Calculated properties

At the r²SCAN level, Sn2CuAu2Co [Immm, No. 71] (remark: not the ground state) shows an electronic DOS in a window of about ±0.2 eV centered on the Fermi energy of 0.508 states/eV per atom, a spin polarization P close to the Fermi level of -38.34 % and a highest spin moment of any atom of 1.662 Bohr magnetons.
At the PET-OMat-S (machine-learned potential) level, Ag4SrBa3Se6 [Cm, No. 8] (biaxially strained by -1.5% in the (100) plane) shows a lowest zone-center optical phonon frequency (negative if imaginary) of 36.47 cm^-1.
According to PET-MAD-S 1.6 (machine-learned potential), InZr4Sc [Cmmm, No. 65] has a B0 of 73 GPa.
At the SevenNet-0 (machine-learned potential) level, SrO4 [C2/c, No. 15] (remark: doubtful: it relaxed to a cell whose proportions differ from the given one's by over 8%) shows an average volume per atom of 13 Å^3/atom.
According to PET-OMat-S (machine-learned potential), ordered MnS0.75Te0.25 [Cm, No. 8] (remark: not the ground state) has a G_Hill of 12.99 GPa, a Hill Young's modulus EH of 35.07 GPa, a νH of 0.349, a vL (polycrystal) of 3.859 km/s, a shear sound speed (polycrystalline) of 1.857 km/s and a Debye temperature ΘD from the average sound velocity of 214.2 K.
According to WC, LuNaCs2I6 [Fm-3m, No. 225] (remark: doubtful) has an orientationally averaged effective hole mass (harmonic average) of 1.051 m₀.
According to PET-OMAD-S+D3(BJ) (machine-learned potential), ordered Sn0.5Ge0.5Se2 [C2/m, No. 12] (biaxially strained by +0.75% in the (100) plane) (remark: doubtful: it relaxed to a cell whose proportions differ from the given one's by over 8%) has an average volume per atom of 22 Å^3/atom.
At the GGA-PBEsol level, FeMnV2 [Fm-3m, No. 225] shows an average volume per atom of 11 Å^3/atom.
At the PBE0-1/3 level, GaInNa2Se4 [I-4, No. 82] shows a lowest zone-center optical phonon frequency (negative if imaginary) of 55.89 cm^-1.
According to HSE06+D3, Al3GaSe2S2 [Pm] has an average volume per atom of 24 Å^3/atom.
According to HSE06, AuAg [Pmma] has an average volume per atom of 18 Å^3/atom.
According to rigid-ion Morse (force field), ordered Mg0.5Zn0.5O [P-4m2, No. 115] (biaxially strained by -1.5% in the (001) plane) has an average volume per atom of 12 Å^3/atom.
At the HSE06 level, Hf4Nb4ZnIn [Cmmm] shows a vL (polycrystal) of 4.349 km/s, a shear sound speed (polycrystalline) of 2.278 km/s and a Debye temperature ΘD from the average sound velocity of 280.8 K.
At the HSE06 level, Ta2O5 [Pmmn, No. 59] (biaxially strained by -1% in the (001) plane) shows a calculated direct gap Eg,dir of 4.645 eV. Measurements on unstrained Ta2O5 (Amm2) find a band gap of 4.0 eV (powder, diffuse reflectance).
At the r²SCAN level, Ge2Si2C [R3m] (+2.4% biaxial strain in the (0001) plane) shows a calculated bandgap energy of 0.0 eV.
At the HSE06 level, Pd3Co [P4/mmm, No. 123] (biaxially strained by -2% in the (001) plane) shows a lowest zone-center optical phonon frequency (negative if imaginary) of 90.91 cm^-1.
According to LDA, Ge2BiInTe5 [Cm, No. 8] (remark: doubtful: the gap is so narrow that the bands may be inverted) has a me* of 0.32 m₀.
At the HISS level, NiCoLa2O6 [R-3, No. 148] shows a total magnetic moment per atom of 0.3 Bohr magnetons per atom.
According to HSE06, Fe2CoMn2Ni [P4mm] (remark: doubtful: it relaxed to a cell whose proportions differ from the given one's by over 8%) has a total magnetic moment per atom of 2.8 Bohr magnetons per atom.
According to r²SCAN, Al2AgBaSi [Imm2, No. 44] has an E_form of -0.3 eV/atom.
According to HSE12s, RbFrSeS3 [Cm, No. 8] has an electronic DOS in a window of about ±0.4 eV centered on the Fermi energy of 0.309 states/eV per atom.
At the r²SCAN level, Ga4InPSb4 [I-4, No. 82] shows an average volume per atom of 28 Å^3/atom.
According to LDA, TaF4 [I4/mmm] (-3% biaxial strain in the (001) plane) has a lowest zone-center optical phonon frequency (negative if imaginary) of 132.2 cm^-1.
According to optPBE-vdW, FePd3 [R-3m] has an average volume per atom of 15 Å^3/atom.